Calculated properties

Calculations on NiGeO3 [R-3, No. 148] with PBEsol yield a volume of 9.6 Å³ per atom.
Calculations on BaMgIn3 [I-4m2, No. 119] with r2SCAN (remark: without LO-TO splitting) yield a top optical phonon of 192 cm⁻¹.
Calculations on Ir3InAl2 [P4/mmm, No. 123] with SCAN+rVV10 yield an energy of formation of -0.81 eV per atom.
Calculations on Mg2YPd3 [P4/mmm, No. 123] with PET-MAD-S 1.6 (machine-learned potential) (remark: without LO-TO splitting) yield a top optical phonon of 289 cm⁻¹.
With PBEsol, we obtain for AgSbO3 [C2/m, No. 12] a volume of 14.0 Å³ per atom. As measured, AgSbO3 (Fd-3m) has a volume of 13.44 Å³/atom (298 K, diffraction).
With MACE-MPA-0 (machine-learned potential), we obtain for CrAs2 [P6_3/mmc, No. 194] (remark: doubtful: it relaxed to a cell whose proportions differ from the given one's by over 8%) an energy of formation of 0.03 eV per atom.
Calculations on MnBeZn2O4 [I-42m, No. 121] (uniaxial [110] strain of -1.6%) with CAM-B3LYP (remark: without LO-TO splitting) yield a top optical phonon of 667 cm⁻¹.
With PBEsol, we obtain for Nb4Rh4Sn3Sb [P-43m, No. 215] (+1% biaxial strain parallel to (111), zero out-of-plane strain) a lowest optical phonon at the zone centre (negative if imaginary) of 73.07 cm⁻¹.
Calculations on MgCd2ZnTe4 [Pmm2, No. 25] with r²SCAN+D3(BJ) yield a hole mass (harmonic mean over directions) of 0.288 m_e.
With rSCAN, we obtain for ZnCdTe2 [Cm, No. 8] (remark: doubtful: it includes the strain energy of another functional's geometry) an energy of formation of -0.55 eV per atom.
With PBEsol, we obtain for BaO [P4_2/mnm, No. 136] a volume of 26.4 Å³ per atom.
With PBEsol, we obtain for Na2PbI4 [Cmmm, No. 65] (under biaxial strain of -2.4% in the (001) plane) (remark: without LO-TO splitting) a top optical phonon of 157 cm⁻¹.
With HISS, we obtain for LaFe2Si [R-3m, No. 166] a net moment of 1.27 μB per atom.
With SG4, we obtain for Tl2LiIrCl6 [I4/m] an energy of formation of -0.88 eV per atom.
Calculations on Hg3BeSe2Te2 [R3m, No. 160] with PET-MAD-S 1.6 (machine-learned potential) yield an energy of formation of -0.23 eV per atom.
Calculations on Sc3HfZr2P6 [C2/m] with HSEsol yield a volume of 17.9 Å³ per atom.
With HSE06, we obtain for BaHfAs2O8 [P-3, No. 147] an energy of formation of -2.35 eV per atom.
Calculations on MgHg3SSe2Te [Cm, No. 8] (under biaxial strain of -1.2% in the (100) plane) with PBEsol0 yield a calculated band gap of 1.35 eV.
With PET-MAD-S 1.6+D3(BJ) (machine-learned potential), we obtain for InGa2Al3Sb6 [P3m1] (+2% biaxial strain in the (11-20) plane) an energy relative to the unstrained cell of 7.114 meV/atom and a mean in-plane stress, positive in tension of 1.905 GPa.
With PBEsol, we obtain for ScHfN2 [R-3m, No. 166] a volume of 11.3 Å³ per atom.
Calculations on Ga4AlBN6 [R3, No. 146] (external pressure of 6 GPa) with r2SCAN yield a calculated band gap of 3.38 eV.
Calculations on NbPO5 [P4/nmm, No. 129] (under biaxial strain of -0.8% in the (100) plane) with HSE06 (remark: without LO-TO splitting) yield a top optical phonon of 1201 cm⁻¹.
With r2SCAN, we obtain for KTaO3 [Pm-3m, No. 221] (uniaxial [001] strain of -1.2%) (remark: without LO-TO splitting) a top optical phonon of 566 cm⁻¹. Experiment gives unstrained KTaO3 (cubic perovskite, Pm-3m) a highest zone-centre phonon of 838 cm⁻¹ (295 K, infrared reflectance).
Calculations on TiNb2Mo3 [Cmm2, No. 35] (+3.6% biaxial strain parallel to (100), zero out-of-plane strain) with TPSS yield a density of states within about 0.2 eV of the Fermi level of 1.121 states/eV per atom.